{"compound": "CdAl2O4", "space_group": "P-42m, tetragonal", "method": "DFT (r2SCAN)", "mean electron mass [m_e]": 0.37}
{"compound": "Ti4RuPtSi4", "space_group": "C2/m, monoclinic", "method": "rSCAN", "density of states within about 0.4 eV of the Fermi level [states/eV per atom]": 0.690}
{"compound": "IrCu3Ag2", "space_group": "P-3m1", "method": "hybrid DFT (HSE06)", "density of states within about 0.2 eV of the Fermi level [states/eV per atom]": 0.401, "shear modulus (Hill average) [GPa]": 52.13, "Young's modulus (Hill average) [GPa]": 139.2, "elastic constant C11 [GPa]": 255.8, "elastic constant C12 [GPa]": 116.2, "elastic constant C13 [GPa]": 81.04}
{"compound": "Zr6PdSb", "space_group": "Pm-3, cubic", "method": "WC", "density of states within about 0.2 eV of the Fermi level [states/eV per atom]": 0.859}
{"compound": "PdCu", "space_group": "P-6m2, hexagonal", "method": "DFT-PBEsol", "density of states within about 0.2 eV of the Fermi level [states/eV per atom]": 0.490, "mean Fermi velocity [10⁵ m/s]": 6.326, "Drude plasma energy (mean over directions) [eV]": 6.648, "Drude plasma energy (in the basal plane) [eV]": 7.042, "Drude plasma energy (along c) [eV]": 5.780, "resistivity times mean free path, ρλ (mean over directions) [10⁻¹⁶ Ω m²]": 7.860}
{"compound": "BaMgPH", "space_group": "P63mc, hexagonal", "system": "biaxially strained by -3% in the (0001) plane", "method": "DFT (r2SCAN)", "lowest optical phonon at the zone centre (negative if imaginary) [cm⁻¹]": 68.11, "mean electronic relative permittivity": 6.170, "long-wavelength refractive index (mean over directions)": 2.484}
{"compound": "CrMn2Ni", "space_group": "Fm-3m, cubic", "system": "biaxially strained by +3.6% in the (001) plane", "method": "optPBE-vdW", "remark": "doubtful", "lowest optical phonon at the zone centre (negative if imaginary) [cm⁻¹]": 185.9}
{"compound": "ScPdAg", "space_group": "I4mm, tetragonal", "method": "hybrid DFT (HSE06)", "volume [Å³/atom]": 17.9}
{"compound": "VMo2TaS8", "space_group": "Pmm2, orthorhombic", "system": "shear strain of +3% between the [010] and [100] directions", "method": "r2SCAN+D3(BJ)", "remark": "without LO-TO splitting", "top optical phonon [cm-1]": 430}
{"compound": "SrCa2Te2Se", "space_group": "C2/m, monoclinic", "method": "hybrid DFT (HSE06)", "volume [Å³/atom]": 31.9}
{"compound": "CaClI", "space_group": "C2/m, monoclinic", "system": "uniaxial [001] strain of +3%", "method": "HSE06+D3", "lattice constant b [Å]": 4.312, "lattice constant c [Å]": 7.646, "density [g/cm³]": 3.073, "mean distance to the nearest neighbour [Å]": 2.888, "shortest distance from Ca to its first shell of neighbours [Å]": 2.756, "longest distance from Ca to its first shell of neighbours [Å]": 2.777}
{"compound": "LaPdNiP2", "space_group": "I-4m2, tetragonal", "method": "DFT-PBEsol", "density of states within about 0.2 eV of the Fermi level [states/eV per atom]": 0.351, "shear modulus (Hill average) [GPa]": 68.05, "Young's modulus (Hill average) [GPa]": 176.1, "elastic constant C11 [GPa]": 222.8, "elastic constant C12 [GPa]": 92.07, "elastic constant C13 [GPa]": 109.1}
{"compound": "CdPb3SeTe3", "space_group": "R3m, rhombohedral", "method": "SevenNet-l3i5 (machine-learned potential)", "energy of formation [eV/atom]": -0.43}
{"compound": "RbTaO3", "space_group": "Pm-3m, cubic", "system": "using the KTaO3 cell parameters", "method": "DFT (LDA)", "static permittivity": 108.4, "expt.": "unstrained RbTaO3 (Pm-3m): static permittivity 1500 (300 K, LCR meter)"}
{"compound": "Bi2O2Se", "space_group": "I4/mmm", "system": "+0.5% uniaxial strain along [100]", "method": "DFT (r2SCAN)", "computed smallest direct gap [eV]": 1.721}
{"compound": "Cd5STe4", "space_group": "R3m", "method": "DFT-PBEsol", "volume [Å³/atom]": 32.2}
{"compound": "GaAl5N5Sb", "space_group": "P3m1, trigonal", "method": "DFT-PBEsol", "density of states within about 0.4 eV of the Fermi level [states/eV per atom]": 0.088}
{"compound": "YTiIr2Al", "space_group": "I-4m2, tetragonal", "method": "DFT (LDA)", "computed band gap [eV]": 0.00}
{"compound": "Pd3Ga2", "space_group": "I4/mmm, tetragonal", "method": "RPA@r2SCAN", "energy of formation [eV/atom]": -0.63}
{"compound": "In2Al3P3As2", "space_group": "R3m, rhombohedral", "method": "HISS", "computed smallest direct gap [eV]": 2.226}
{"compound": "Ag2LiRhH6", "space_group": "Fm-3m, cubic", "method": "DFT-PBEsol", "volume [Å³/atom]": 8.4}
{"compound": "Be4Te3Se", "space_group": "Amm2, orthorhombic", "system": "biaxially strained by +1% in the (010) plane", "method": "hybrid DFT (HSE06)", "volume [Å³/atom]": 22.3}
{"compound": "ScAlN2", "space_group": "P4/nmm", "method": "SOGGA", "remark": "without LO-TO splitting", "top optical phonon [cm-1]": 769}
{"compound": "KIrS2", "space_group": "R-3m, rhombohedral", "method": "MACE-MPA-0 (machine-learned potential)", "lowest optical phonon at the zone centre (negative if imaginary) [cm⁻¹]": -61.62}